{"compound": "CaFeH3", "space_group": "Pm-3m", "method": "GGA-PBEsol", "remark": "doubtful", "density of states within about 0.2 eV of the Fermi energy [states/eV per atom]": 0.239, "spin polarization near E_F [%]": -3.89}
{"compound": "PrCrC2", "space_group": "P41", "method": "GGA-PBE", "atomic volume [A^3/atom]": 14}
{"compound": "SrScCuS3", "space_group": "Cmcm", "method": "HSEsol", "calculated energy band gap [eV]": 1.9, "lab value": "band gap = 2.24 eV (powder, diffuse reflectance)"}
{"compound": "Ir7Ni", "space_group": "C2/m", "method": "PET-OMat-S (machine-learned potential)", "Hill-averaged shear modulus G_H [GPa]": 180.5, "modulus of elasticity (Hill average) [GPa]": 453.8, "VRH Poisson's ratio": 0.257, "longitudinal wave speed c_L in a polycrystal [km s⁻¹]": 5.176, "polycrystalline shear wave velocity [km s⁻¹]": 2.960, "θ_D from elastic constants [K]": 404.9}
{"compound": "rutile titanium(IV) oxide", "space_group": "P42/mnm", "system": "external pressure of 12 GPa", "method": "GFN1-xTB (tight binding)", "electron effective mass [m_0]": 1.00, "lab value": "TiO2 (anatase, I41/amd) at ambient pressure: electron mass = 1 m_e (single crystal)"}
{"compound": "spinel cadmium aluminum sulfide", "method": "HSE06@PBE", "calculated energy band gap [eV]": 3.5, "lab value": "CdAl2S4 (I-4): band gap = 3.94 eV (single crystal, 85 K, transmittance and reflectance)"}
{"compound": "SSeW", "system": "two-dimensional crystal", "method": "GGA-PBEsol", "ionization energy [eV]": 5.4}
{"compound": "GaAlN2", "space_group": "P3m1", "system": "+1.5% biaxial strain in the (0001) plane", "method": "GGA-PBEsol", "calculated E_g^dir [eV]": 2.493}
{"compound": "Bi2FeLaO6", "space_group": "R3", "system": "external pressure of 5 GPa", "method": "GGA-PBEsol", "remark": "doubtful", "electron effective mass [m_0]": 3.48}
{"compound": "CoNi5O6", "space_group": "P-3m1", "method": "SCAN", "calculated energy band gap [eV]": 1.1}
{"compound": "ordered ZnSn0.5Ge0.5O3", "space_group": "R3", "system": "-1.5% biaxial strain parallel to (0001)", "method": "HSE06@PBE", "calculated E_g^dir [eV]": 2.998}
{"compound": "klockmannite cupric selenide", "space_group": "P63/mmc", "system": "+3% biaxial strain parallel to (0001)", "method": "MACE-MPA-0 (machine-learned potential)", "strain energy [meV/atom]": 17.06, "⟨σ_∥⟩ (tension positive) [GPa]": 4.191}
{"compound": "B20 cobalt monosilicide", "method": "PET-MAD-S 1.6 (machine-learned potential)", "atomic volume [A^3/atom]": 10}
{"compound": "Bi3InTe3", "space_group": "R3m", "system": "+2% biaxial strain parallel to (0001)", "method": "GFN1-xTB (tight binding)", "strain energy [meV/atom]": 3.001, "⟨σ_∥⟩ (tension positive) [GPa]": 0.916}
{"compound": "Mg3O2Se", "space_group": "P-3m1", "system": "using the Mg3O2S cell parameters", "method": "WC", "calculated energy band gap [eV]": 0.0}
{"compound": "ClCsFRb", "space_group": "P4mm", "method": "GGA-PBE", "electron effective mass [m_0]": 0.47}
{"compound": "NiAl3", "space_group": "R-3m", "method": "AM05", "atomic volume [A^3/atom]": 14}
{"compound": "AgAuCd2Pb2", "space_group": "F222", "method": "SevenNet-l3i5 (machine-learned potential)", "remark": "doubtful: it relaxed to a cell whose proportions differ from the given one's by over 8%", "formation enthalpy [eV atom⁻¹]": -0.1}
{"compound": "rhombohedral silver bismuth diselenide", "method": "LDA", "remark": "without LO-TO splitting", "highest optical phonon frequency at Γ [cm-1]": 160}
{"compound": "Fe2O6RuSc", "space_group": "R3", "method": "GGA-PBE", "remark": "doubtful", "density of states within about 0.2 eV of the Fermi energy [states/eV per atom]": 0.410, "spin polarization near E_F [%]": -82.50, "max. atomic spin moment m_s [Bohr magnetons]": 3.401}
{"compound": "Ge2Si2TaW", "space_group": "P4mm", "method": "PET-MAD-S 1.6 (machine-learned potential)", "minimum optical phonon frequency ω_min at the Γ point (imaginary modes negative) [cm-1]": 121.6}
{"compound": "CaO3Ta", "space_group": "Pm-3m", "system": "uniaxially strained by +1.5% along [110], zero transverse strain", "method": "SevenNet-l3i5 (machine-learned potential)", "strain energy [meV/atom]": 2.388, "uniaxial stress (+ tensile, − compressive) [GPa]": 3.876}
{"compound": "Co6Ge6Mg", "space_group": "P6/mmm", "system": "-0.5% biaxial strain parallel to (10-10)", "method": "GGA-PBE", "c lattice constant [Å]": 7.675, "D_calc [g/cc]": 7.933, "⟨d_NN⟩ [Å]": 2.437, "distance from cobalt to the closest atom in its first coordination shell [Å]": 2.409, "maximum distance from Co to its first-shell neighbors [Å]": 2.623, "strain along the (10-10) plane normal [%]": 0.315, "lab value": "unstrained Co6Ge6Mg (P6/mmm): a = 5.071, c = 7.745 Å (diffraction)"}
{"compound": "C6Si5Sn", "space_group": "P3m1", "method": "PBE+D3", "remark": "doubtful: it includes the strain energy of another functional's geometry", "formation enthalpy [eV atom⁻¹]": 0.0}